Calculated properties

When the (211) surface of PdTl2 (space group I4/mcm) is calculated with DFT-PBE, the surface energy is 0.41 J/m2.

We ran our DFT code (PBEsol) on ZrO2: monoclinic ZrO2 with 2 O, 1 Si and 1 H added, and 1 Zr removed, in charge state −1, structure a628e2 and found that its energy from the start is -0.76 eV.

When CuAlSiSe4 (space group I222) is calculated with HSE06+D3, the formation energy is -0.53 eV/atom.

We ran hybrid DFT (HSE06) on Be4Te3Se (space group Pmn2_1) and found that its calculated least direct gap is 3.07 eV, its density is 4.94 g/cm³ and its energy above competing phases is 24 meV/atom.

When CuScS2 (space group P3m1) is calculated with DFT (r2SCAN), the volume is 18.1 Å³/atom. When it is measured, the volume is 18.40 Å³/atom (diffraction).

We ran DFT (r2SCAN) on sodium hafnate (space group C2/c) and found that its density is 6.17 g/cm³, its energy above competing phases is -100 meV/atom and its cohesive energy is 5.69 eV/atom.

When Zr2AlGeBi2 (space group P-4m2) is calculated with DFT (r2SCAN), the density is 8.54 g/cm³, the energy above competing phases is 160 meV/atom, the cohesive energy is 4.28 eV/atom and the states at Fermi level is 0.54 per eV per atom.

When CuI–20% CuBr solid solution with 10^16.5 cm⁻³ Li doping, grown at 350 °C (anion share 1) is calculated with VASP (PBEsol with hybrid band edges), the log10 of the holes per cm³ is 19.19 and the log10 of the compensating charge per cm³ is 18.25.